Calculated properties

Q: What does HSE06 give for 6H-perovskite Ru$_2$LaBa$_3$O$_9$?
A: The calculated widest DOS gap near the Fermi level E$_F$ is 1.390 eV, the calculated occupied-unoccupied gap is 1.390 eV and the maximum local spin moment is 1.607 Bohr magnetons.
In the lab, it shows an ordered moment of 1.4 μB (6-layer polytype, for Ru, 1.6 K, neutron powder diffraction).

Task: estimate the DD-r²SCANH result for a $\mathrm{Hg_{Ga}}$ center in orthorhombic GaLaO$_3$ (sublattice concentration 1/8).
Answer: calculated widest DOS gap near the Fermi level E$_F$ 3.142 eV, calculated occupied-unoccupied gap 1.875 eV, M$_{tot}$ per cell 1 Bohr magnetons and maximum local spin moment 0.271 Bohr magnetons
Experimentally, undoped GaLaO3 (orthorhombic perovskite, Pnma) has a band gap of 4.4 eV.